DFT results

ZnTlAs3O6 (space group R3); MACE-MPA-0 (machine-learned potential); ΔEf -1.26 eV atom⁻¹
K₄Na₂AsSb (space group P6̄m2); r2SCAN+rVV10; calculated Eg^dir 0.663 eV
rhombohedral Al₄C₃; GGA-PBEsol (remark: without LO-TO splitting); highest phonon wavenumber at q = 0 (without LO–TO splitting) 858 cm-1; vs lab value: highest zone-centre phonon = 864.4 cm⁻¹ (powder, Raman)
Sc₂AlN₃ (space group I4/mmm), +1% (001) biaxial strain; GGA-PBEsol; E(ε) − E(0) 2.645 meV atom⁻¹; mean biaxial stress (tension positive) 4.090 GPa
CaZrB₄ (space group P6/mmm); HSE06 hybrid DFT; lowest zone-centre optic mode frequency (negative when imaginary) 196.8 cm-1
Sc₂GeTe (space group R3̄m); revTPSS; cell volume per atom 22.5 Å3/atom
Al₅N₃P₂ (space group R3̄m); GGA-PBEsol; lowest zone-centre optic mode frequency (negative when imaginary) 116.7 cm-1
ordered Hf₀.₅Zr₀.₅O₂ (space group Cmmm); r2SCAN meta-GGA; lowest zone-centre optic mode frequency (negative when imaginary) 113.8 cm-1; average κL at 300 K 20.57 W/(m K); orientation-averaged phonon thermal conductivity at 300 K for isotopically pure material 20.78 W/(m K)
KN3 (space group R-3m); GGA-PBEsol; cell volume per atom 20.0 Å3/atom; vs lab value: KN3 (I4/mcm): volume = 16.62 Å³/atom (diffraction)
Cu6InSn (space group Fm-3m); HSE06 hybrid DFT (remark: doubtful: it includes the strain energy of another functional's geometry); ΔEf -0.01 eV atom⁻¹
Sr₂TiO₄ (space group Pbam), using the Sr₂HfO₄ cell parameters; GGA-PBEsol; calculated energy gap 2.61 eV; vs lab value: unstrained Sr2TiO4 (Ruddlesden-Popper n=1 layered perovskite, tetragonal, I4/mmm): band gap = 3.33 eV (powder, UV-Vis diffuse reflectance)
Ba₃LaN₄ (space group I4/mmm); optB86b-vdW; mean density of states in a window of roughly ±0.2 eV centred on EF 0.424 states/eV per atom
Ag₂CdSnBr₆ (space group R3), using the Na₂CdSnBr₆ cell parameters; GGA-PBEsol; mean NN distance 2.835 angstrom; average nearest-neighbor distance at the 6-coordinate Ag site 2.916 angstrom
Al₅BiAs₂Se₃ (space group Pmm2); GGA-PBEsol; ΔEf -0.46 eV atom⁻¹
SrMgTe₂ (space group R3̄m); GGA-PBEsol; calculated energy gap 1.62 eV
CsNa₂Sb (space group R3m); r2SCAN meta-GGA; ΔEf -0.54 eV atom⁻¹